compound & space group & system & functional & remark & highest-frequency Γ mode without LO–TO splitting [1/cm] & experimental value \\
\hline
Mg$_{3}$BeSTe$_{3}$ & R3m, no. 160 & - & HSE06 & without LO-TO splitting & 428 & - \\
MgLaSn2 & P4/mmm & - & PBEsol & without LO-TO splitting & 194 & - \\
TiV$_{5}$W$_{2}$ & I4/mmm, no. 139 & - & PET-MAD-S 1.6 (machine-learned potential) & without LO-TO splitting & 280 & - \\
TlHgRhI$_{6}$ & P312, no. 149 & - & r²SCAN & without LO-TO splitting & 193 & - \\
Pb$_{2}$SnSe$_{2}$Te & P$\bar{3}$m1, no. 164 & (10$\bar{1}$0) plane strained biaxially by +3% & SevenNet-0 (machine-learned potential) & without LO-TO splitting & 136 & - \\
MgGeF$_{6}$ & Fm$\bar{3}$m, no. 225 & using the MgTiF$_{6}$ cell parameters & r²SCAN & without LO-TO splitting & 656 & - \\
Ta$_{2}$Ru$_{2}$VN$_{5}$ & P$\bar{6}$m2, no. 187 & - & PET-OMat-S (machine-learned potential) & without LO-TO splitting & 641 & - \\
Li$_{2}$HgGeS$_{2}$Te$_{2}$ & C2, no. 5 & - & MACE-MPA-0 (machine-learned potential) & without LO-TO splitting & 334 & - \\
WTi$_{2}$VC$_{4}$ & Pmm2, no. 25 & - & PBEsol & without LO-TO splitting & 720 & - \\
Al3PAs2 & Cmc21 & - & PET-OMat-S (machine-learned potential) & without LO-TO splitting & 415 & - \\
BS & Fmm2, no. 42 & - & HSE06+D3 & without LO-TO splitting & 1032 & BS (rhombohedral layered r-BS, R-3m): highest zone-centre phonon 1041 cm⁻¹ (powder, Raman scattering) \\
ordered K$_{0.5}$Rb$_{0.5}$NaSe & P4mm, no. 99 & - & PBEsol & without LO-TO splitting & 202 & - \\